Calculated properties

* hexagonal close-packed potassium metal: PET-OMat-S (machine-learned potential) volume 73.5 Å³ per atom [experimental value: K (Im-3m): volume 71.77 Å³/atom (66 K, diffraction)]
* La₂PdNiGa₄ [Amm2, No. 38], uniaxial strain ε = +1% along [010]: PET-OMat-S (machine-learned potential) volume 21.0 Å³ per atom
* Sn₂ScTaO₆ [Fm3̄m, No. 225], at p = 10 GPa: LAK volume 13.0 Å³ per atom
* Pb₅S₃Te₂ [R3̄m, No. 166], -0.8% (0001) biaxial strain: MACE-MPA-0 (machine-learned potential) volume 30.2 Å³ per atom
* Ti₃TaNb₄Ru₈ [P4mm, No. 99], +0.5% (100) biaxial strain: DFT-r2SCAN volume 15.4 Å³ per atom
* GaAl₄P₅ [I4̄m2, No. 119], +1% (001) biaxial strain: PW91 volume 21.1 Å³ per atom
* TiWAl10 [P312]: EAM (force field) volume 17.0 Å³ per atom
* SnGeO₄ [Pmn2₁, No. 31]: DFT-PBE volume 11.2 Å³ per atom
* InGaAl₂Se₆ [R3, No. 146], +2.4% (0001) biaxial strain: DFT-PBEsol volume 22.5 Å³ per atom
* Nb₂Se₃Te [P3m1, No. 156]: PBE+D3(BJ) volume 21.7 Å³ per atom
* RuNiAl2 [P4/mmm], -1% biaxial strain in the (110) plane: PET-MAD-S 1.6 (machine-learned potential) volume 12.4 Å³ per atom
* TaSbO5 [Pmmm]: MACE-MPA-0 (machine-learned potential) volume 14.3 Å³ per atom
* K₃MnNiO₄ [Cmcm, No. 63]: PBE+U volume 17.5 Å³ per atom
* InSe (indium monoselenide) [R3m, No. 160]: PBE+D3(BJ) volume 29.0 Å³ per atom
* BaSrHf₂O₆ [P4/mmm, No. 123]: SevenNet-l3i5 (machine-learned potential) volume 14.5 Å³ per atom
* HfTiGe₂ [Cmmm, No. 65], +1.5% (100) biaxial strain: DFT-PBEsol volume 17.2 Å³ per atom